Calculated properties

HSE06 predicts that Cs3SO4H (space group No. 215) has a computed lowest direct bandgap of 4.134 eV.
HISS+SOC predicts that TlCdRhCl6 (space group No. 149) (biaxial ε∥ = +0.5%, (10-10) plane) has a computed lowest direct bandgap of 4.029 eV, a strain-induced change in total energy of 0.136 meV/atom and a half-trace of the in-plane stress tensor (compression negative) of 0.153 GPa.
M11 gives SrCa2O3 (space group No. 164) (P = 4 GPa) a computed lowest direct bandgap of 10.57 eV.
GLLB-SC predicts that Zr2TiPt3GeSi2 (space group No. 44) ([010], [001] shear strain component = +0.75%) has a computed lowest direct bandgap of 1.775 eV.
HSEsol gives Be2Si2P3Bi (space group No. 5) a computed lowest direct bandgap of 1.203 eV.
HSE06 gives RbIrTe2 (space group No. 194) a computed lowest direct bandgap of 1.573 eV and a hole conductivity effective mass (directional harmonic mean) of 0.711 m₀.
r2SCAN+D3(BJ) gives CdIn2Se4 (space group P-42m) a computed lowest direct bandgap of 1.356 eV. Experimentally, it has a smallest direct gap of 1.72 eV (photocurrent spectral response in a photoelectrochemical cell).
r2SCAN0 gives RbLi2AsBr6 (space group R-3) a computed lowest direct bandgap of 4.887 eV.